Simulation summary

PBEsol predicts that V2Cu (space group #69) (+1.6% biaxial strain in the (001) plane) has an average volume per atom of 12.6 Å³ per atom. HSE06 gives BaCu2SnS4 (space group I222) (at 4 GPa) an average volume per atom of 22.0 Å³ per atom. PBEsol predicts that LaPtPb2Si (space group #107) (+1.2% uniaxial strain along [110]) has an average volume per atom of 24.2 Å³ per atom. PET-OMat-S (machine-learned potential) predicts that CoNi3Ge2 (space group #99) (+0.8% biaxial strain in the (001) plane) has an average volume per atom of 12.4 Å³ per atom. HSE06 predicts that PtCu5 (space group #10) has an average volume per atom of 12.6 Å³ per atom. SevenNet-l3i5+D3(BJ) (machine-learned potential) gives K2Cu2TiSe4 (space group #21) an average volume per atom of 23.2 Å³ per atom. r2SCAN gives PbTi3O7 (space group #11) (+3% uniaxial strain along [010]) an average volume per atom of 12.3 Å³ per atom. LDA predicts that SnTe3 (space group #129) (started as P4/nmm) has an average volume per atom of 30.8 Å³ per atom. PBEsol gives Zr5Sb (space group #65) an average volume per atom of 21.8 Å³ per atom. r2SCAN gives ordered BaSi0.25Ge0.75 (space group #8) (-1.6% uniaxial strain along [010]) an average volume per atom of 32.4 Å³ per atom. In the lab, CH4N2S (P21/c) shows a volume of 11.88 Å³/atom (diffraction). rVV10 gives thiocarbamide (space group #14) an average volume per atom of 11.6 Å³ per atom. r²SCAN+D3(BJ) predicts that VNi2Te6 (space group #12) (at 6 GPa) has an average volume per atom of 22.3 Å³ per atom. SevenNet-0 (machine-learned potential) predicts that Cu2ZnSnO4 (space group #2) (P-1 order) has an average volume per atom of 13.0 Å³ per atom. PBEsol gives KCaHf2O6 (space group #65) an average volume per atom of 13.5 Å³ per atom. PBEsol gives Zr2FeIr2CoAl2 (space group P-4m2) (+0.5% uniaxial strain along [001]) an average volume per atom of 14.6 Å³ per atom. r2SCAN predicts that ordered Ir2Si0.5Ge0.5 (space group #31) has an average volume per atom of 13.9 Å³ per atom. PBEsol gives LaRhSi2 (space group #63) (+2% uniaxial strain along [010]) an average volume per atom of 18.9 Å³ per atom. PET-OMat-S (machine-learned potential) predicts that CaLaScCu6 (space group #191) has an average volume per atom of 18.6 Å³ per atom. SevenNet-0 (machine-learned potential) predicts that V4CoNi3Si4 (space group #25) (at 8 GPa) has an average volume per atom of 13.2 Å³ per atom. rSCAN gives LiF2H (space group R-3m) (+3% biaxial strain in the (11-20) plane) an average volume per atom of 8.5 Å³ per atom. MACE-MPA-0 (machine-learned potential) gives ordered BaIn2.5Al1.5 (space group #115) (+0.75% biaxial strain in the (001) plane) an average volume per atom of 28.4 Å³ per atom. PBEsol predicts that BaMoS3 (space group #221) has an average volume per atom of 21.4 Å³ per atom. r2SCAN predicts that HfZr5C6 (space group #12) (+1.5% biaxial strain in the (100) plane) has an average volume per atom of 13.3 Å³ per atom. Experimentally, CeIr3 (R-3m) has a volume of 17.65 Å³/atom (diffraction). r2SCAN predicts that CeIr3 (space group R-3m) has an average volume per atom of 17.8 Å³ per atom. HSE06+D3 predicts that CH5NO2 (space group #7) (at 2 GPa) has an average volume per atom of 7.9 Å³ per atom. MACE-MPA-0 (machine-learned potential) gives MgPd4Ag4 (space group I4/mmm) an average volume per atom of 16.6 Å³ per atom. PBEsol predicts that Lu3AlO6 (space group #36) (+3.6% biaxial strain in the (100) plane) has an average volume per atom of 12.9 Å³ per atom. Experimentally, HgTe (F-43m) has a volume of 33.70 Å³/atom (diffraction). HSE06 gives rock-salt mercury(II) telluride (space group #225) an average volume per atom of 28.0 Å³ per atom. PBEsol predicts that CaCo3CuB (space group #191) (+0.75% biaxial strain in the (0001) plane) has an average volume per atom of 12.3 Å³ per atom. PBEsol predicts that Co3Ge2Se2 (space group #166) has an average volume per atom of 14.3 Å³ per atom. LDA predicts that Ba2SrO3 (space group Immm) (Immm order) has an average volume per atom of 18.9 Å³ per atom. PBEsol predicts that rock-salt GeC (space group Fm-3m) has an average volume per atom of 10.2 Å³ per atom.